Compound	Symmetry	Case	Functional	Result	experiment
B2 RuZr	-	-	PBEsol	electronic DOS in a window of about ±0.2 eV centered on the Fermi energy 0.298 states/eV per atom; Drude plasma energy ħω_p averaged over directions 4.961 eV; direction-averaged ρλ 15.72 10⁻¹⁶ Ω m²	-
TaBeSi	P63/mmc	-	PBEsol	enthalpy of formation -0.32 eV/atom	-
fluorite-type PtAl2	Fm-3m	+0.8% biaxial strain in the (110) plane	EAM (force field)	volume 16.9 Å³/atom	unstrained PtAl2 (Fm-3m): volume 17.20 Å³/atom (diffraction)
AlGaSb2	P-4m2	-	PBEsol	incompressibility 53 GPa	-